Calculated properties

crystal, symmetry, observed, method, volume per atom [Å³ per atom]
CoAsS, #29, volume = 14.51 Å³/atom (diffraction), r2SCAN, 14.3
AlSc₃Si₂, #63, -, r2SCAN, 19.1
Zr₅S₂, #15, -, r2SCAN, 19.6
Mg₃Ca₄H₁₄, #189, -, r2SCAN, 10.9
Hf₃BN₂, #71, -, r2SCAN, 12.3
olivine ScLiGeO₄, -, -, r2SCAN, 11.3
SrY2Se4, Pnma, -, r²SCAN+rVV10, 27.6
CsCl-type GaIr, -, volume = 13.55 Å³/atom (diffraction), r2SCAN, 13.9
InScTe₃, #36, -, HSE06, 35.2
Ra2BaO3, P-3m1, -, r2SCAN, 22.8
Cu2SiTe2Se, Imm2, -, r²SCAN+rVV10, 23.8
ThLaN₂, #166, -, r2SCAN, 17.9
MoInO₃, #2, -, r²SCAN+U, 13.4
NbTi₅C₃, #12, -, r2SCAN, 13.3
AgAl3P2Te2, P-4m2, -, r2SCAN, 25.2
C14 Mg₂Y, -, volume = 25.65 Å³/atom (diffraction), r2SCAN, 26.1
Si₂Se, #40, -, r2SCAN, 21.8
ordered Ge₀.₂₅Si₀.₇₅, #115, -, HSE06, 20.7
Ni₃Na₂O₅, #12, -, r²SCAN+U, 9.6
BeCdSn2P4, I-4, -, r2SCAN, 22.6
Ag₂Pt, #164, -, r2SCAN, 16.3
MgO, Pm-3m, MgO (Fm-3m): volume = 9.34 Å³/atom (diffraction), r2SCAN, 9.1
In₂Zn₃Sr₃, #63, -, r2SCAN, 27.8
CaBa₂P₂, #14, -, HSE06, 33.5
Mn₂SrP₂, #139, -, r²SCANh, 20.4
HfNb3C4, Pm-3m, -, r2SCAN, 11.5
Si₂Te, #63, -, r²SCAN+rVV10, 25.9
anti-Th3P4-type Y₄Sb₃, -, volume = 26.47 Å³/atom (diffraction), r²SCAN+rVV10, 27.7
Cu₂BaO₂, #141, volume = 16.48 Å³/atom (diffraction), HSE06, 16.6
Sc₄LiGe₄, #62, -, r2SCAN, 18.9
SnGa₃Ni₁₂, #229, -, r2SCAN, 11.5
NbMgLaSrO₆, #7, -, r2SCAN, 12.7